First-principles data

Fe6PtNi (space group No. 187) by MACE-MPA-0 (machine-learned potential) -> Hill shear modulus 27.99 GPa, Young's modulus (Voigt–Reuss–Hill average) 78.72 GPa, c11 178.1 GPa, c12 154.6 GPa, c13 83.35 GPa, c33 258.4 GPa
TaMoS4 (space group No. 187) by rev-vdW-DF2 -> mean density of states in a window of roughly ±0.2 eV centred on E_F 0.396 states/eV per atom
LiCu2VO3 (space group No. 58) by PBE+U -> ΔE_f -1.4 eV per atom
Ta4FeGe3 (space group I4/mcm) by GGA-PBE -> net spin moment 0.3 Bohr magnetons per atom
HfZr2GeO8 (space group No. 115) by GGA-PBE -> atomic volume 11 Å³/atom
carbon (space group No. 206) by SevenNet-l3i5+D3(BJ) (machine-learned potential) -> atomic volume 6 Å³/atom; vs measured: C (Fd-3m): volume = 5.67 Å³/atom (303 K, diffraction)
IrNiCu2 (space group Pmm2) by GGA-PBE -> crystallographic density D_x 12.56 g/cm^3, mean distance to the closest neighbouring atom 2.565 Å, lattice constant a 2.601 Å, lattice parameter b 3.673 Å, unit-cell edge length c 5.230 Å, mean distance between the iridium site and the 12 closest atoms 2.608 Å
CsRbPb2I6 (space group No. 123) by LDA -> electron effective mass m* 0.15 m_0
InAl2P3 (space group No. 156) by PET-MAD-S 1.6 (machine-learned potential) -> K_0 74 GPa
Sr3Hf2SnO9 (space group No. 164), under biaxial strain of +1.6% in the (0001) plane, other dimensions fixed by WC -> calculated VBM–CBM gap 3.9 eV
ScGaN2 (space group No. 12), in the unit cell of ScInN2 by GGA-PBE -> electron effective mass m* 0.11 m_0
MnCrO4, sheet by WC (remark: doubtful) -> maximum local spin moment 2.770 μ_B
mercuric selenide (space group No. 194) by LDA -> K_0 76 GPa; vs measured: HgSe (zinc blende, F-43m): bulk modulus = 51.6 GPa (high-pressure elastic constant measurement)
B2 MgTl (space group No. 221), +1.5% isotropic strain within the (001) plane by GGA-PBEsol -> atomic volume 24 Å³/atom; vs measured: unstrained MgTl (Pm-3m): volume = 23.88 Å³/atom (diffraction)
WTaS4 (space group No. 187) by GGA-PBE (remark: doubtful: it includes the strain energy of another functional's geometry) -> ΔE_f -0.9 eV per atom
NiAs-type magnesium telluride (space group No. 194), -1% isotropic strain within the (10-10) plane by BLYP -> hole effective mass (harmonic mean over directions) 0.273 m_0, strain energy per atom 1.046 meV atom⁻¹, average in-plane stress (tensile positive) -0.747 GPa